When Ca2TiGeAs4 (I-4) is calculated with PET-OMAD-S (machine-learned potential) (remark: without LO-TO splitting), the highest zone-center phonon is 324 cm-1.

We ran SevenNet-0 (machine-learned potential) on HfTaW (Imma) (remark: without LO-TO splitting) and found that its highest zone-center phonon is 170 cm-1.

We ran PET-MAD-S 1.6 (machine-learned potential) on PbSi3Ge4 (Pm) (remark: without LO-TO splitting) and found that its highest zone-center phonon is 441 cm-1.

We ran GFN1-xTB (tight binding) on wurtzite aluminum arsenide (-3% biaxial strain in the (10-10) plane) (remark: without LO-TO splitting) and found that its highest zone-center phonon is 378 cm-1. When unstrained AlAs (zinc blende, F-43m) is measured, the highest zone-centre phonon is 363 cm⁻¹ (Raman).

We ran PET-OMat-S (machine-learned potential) on PdIrSi (P-62m) (remark: without LO-TO splitting) and found that its highest zone-center phonon is 378 cm-1.

When MgZn3S2Se2 (P3m1) (-0.75% uniaxial strain along [0001]) is calculated with PBE (remark: without LO-TO splitting), the highest zone-center phonon is 367 cm-1.

We ran rigid-ion Morse (force field) on MgSiO3 (R32) (remark: without LO-TO splitting) and found that its highest zone-center phonon is 914 cm-1. As measured, MgSiO3 (R-3) has a highest zone-centre phonon of 802 cm⁻¹ (powder, 293 K, Raman spectroscopy).

We ran PBEsol on dhcp aluminum (+3% biaxial strain in the (0001) plane) (remark: without LO-TO splitting) and found that its highest zone-center phonon is 337 cm-1.

We ran PBEsol on Al6P5As (P3m1) (remark: without LO-TO splitting) and found that its highest zone-center phonon is 472 cm-1.

We ran PBE on anatase titanium dioxide (remark: without LO-TO splitting) and found that its highest zone-center phonon is 606 cm-1. In experiments on it, the highest zone-centre phonon is 639 cm⁻¹ (anatase, powder, Raman).

We ran r2SCAN on GeSiO4 (Cmmm) (remark: without LO-TO splitting) and found that its highest zone-center phonon is 906 cm-1.

We ran PBEsol on cubic barium titanate (+0.75% shear strain between [110] and [001]) (remark: without LO-TO splitting) and found that its highest zone-center phonon is 470 cm-1. Experimentally, unstrained BaTiO3 (tetragonal perovskite, P4mm) has a highest zone-centre phonon of 520 cm⁻¹ (powder, 300 K, Raman spectroscopy).

We ran GFN1-xTB (tight binding) on Ge3C (R3m) (remark: without LO-TO splitting) and found that its highest zone-center phonon is 509 cm-1.

When InSb3S6 (R3m) is calculated with PET-OMAD-S+D3(BJ) (machine-learned potential) (remark: without LO-TO splitting), the highest zone-center phonon is 304 cm-1.

When a nanosheet of palladium ditelluride (-2% biaxial strain in its plane) is calculated with MACE-MPA-0 (machine-learned potential) (remark: without LO-TO splitting), the highest zone-center phonon is 218 cm-1.

We ran MACE-MPA-0 (machine-learned potential) on AgCuAl (P3m1) (at 9 GPa) (remark: without LO-TO splitting) and found that its highest zone-center phonon is 314 cm-1.

When Hf2Zr2Ti3N7 (R3m) is calculated with PET-OMAD-S (machine-learned potential) (remark: without LO-TO splitting), the highest zone-center phonon is 573 cm-1.

When Hg4SeTe3 (P-43m) (-3.6% uniaxial strain along [111]) is calculated with PBE (remark: without LO-TO splitting), the highest zone-center phonon is 141 cm-1.

We ran PET-OMat-S (machine-learned potential) on La2ScTi (Pmm2) (remark: without LO-TO splitting) and found that its highest zone-center phonon is 149 cm-1.

When zirconium germanate (P4/nbm) is calculated with MACE-MPA-0+D3(BJ) (machine-learned potential) (remark: without LO-TO splitting), the highest zone-center phonon is 748 cm-1. When ZrGeO4 (I41/a) is measured, the highest zone-centre phonon is 802 cm⁻¹ (powder, Raman spectroscopy).

When Ca3In2P4 (Pnnm) is calculated with SevenNet-0 (machine-learned potential) (remark: without LO-TO splitting), the highest zone-center phonon is 290 cm-1.

When hcp rhenium (P63/mmc) (+1.6% uniaxial strain along [1-100], other dimensions held) is calculated with EAM (force field) (remark: without LO-TO splitting), the highest zone-center phonon is 246 cm-1.

When ordered Mg0.5Cd0.5Te (Cm) is calculated with PBE (remark: without LO-TO splitting), the highest zone-center phonon is 251 cm-1.

When ordered In0.5Ga0.5Sb (P3m1) is calculated with PBE (remark: without LO-TO splitting), the highest zone-center phonon is 200 cm-1.